Simulation summary

Calculations on KAlF2Cl2 in P4/mmm with HSE03 yield a theoretical band gap of 6.41 eV.
Calculations on Cr5FeIr2N2 in I4/mmm with PBEsol+DMFT yield a theoretical band gap of 0.00 eV.
With DD-r2SCANH, we obtain for lithium azide in R-3m a theoretical band gap of 6.97 eV.
With SCAN+rVV10, we obtain for GeSi2 in P-3m1 (-1.5% isotropic strain within the (0001) plane) a theoretical band gap of 0.60 eV.
With r2SCAN meta-GGA, we obtain for CaYIrRh3 in R3m (+1.2% shear strain between [0001] and [1-100]) a theoretical band gap of 0.00 eV.
Calculations on Ru5Ni in P-6m2 with HSE06 hybrid DFT yield a theoretical band gap of 0.00 eV.
With HSE06 hybrid DFT, we obtain for tantalum disilicide in Fddd a theoretical band gap of 0.00 eV. In experiments on TaSi2 (P6422), the band gap is 0 eV (a metal, no gap).
Calculations on NiPt2B3 in C2/m with r2SCAN meta-GGA yield a theoretical band gap of 0.00 eV.
Calculations on Pb3CdSnS5 in R3m (+0.5% uniaxial strain along [0001]) with r2SCAN+rVV10 yield a theoretical band gap of 0.47 eV.
Calculations on lithium aluminum selenide in I-42d with DFT-LDA yield a theoretical band gap of 2.87 eV. As measured, LiAlSe2 (Pna21) has a band gap of 3.6 eV (powder, optical band gap).
With PBE0, we obtain for Ag2BiGaSe4 in I-4 (on the lattice of Ag2InGaSe4) a theoretical band gap of 2.44 eV.
With HSE06 hybrid DFT, we obtain for Hg2Cd2Se3Te in Pm (-0.75% isotropic strain within the (100) plane) a theoretical band gap of 0.33 eV.
Calculations on CuSc2O in R3m with WC yield a theoretical band gap of 0.00 eV.
With RS-DDH, we obtain for beryllium hydride in I-42d (ε_[100] = -2.4%, uniaxial) a theoretical band gap of 6.87 eV.
Calculations on wurtzite ZnS in P63mc with OFR2 yield a theoretical band gap of 2.28 eV. As measured, it has a band gap of 3.91 eV (2H, 2 K, gap at Gamma).
With HSE06 hybrid DFT, we obtain for KNaSrSn in F-43m a theoretical band gap of 1.26 eV.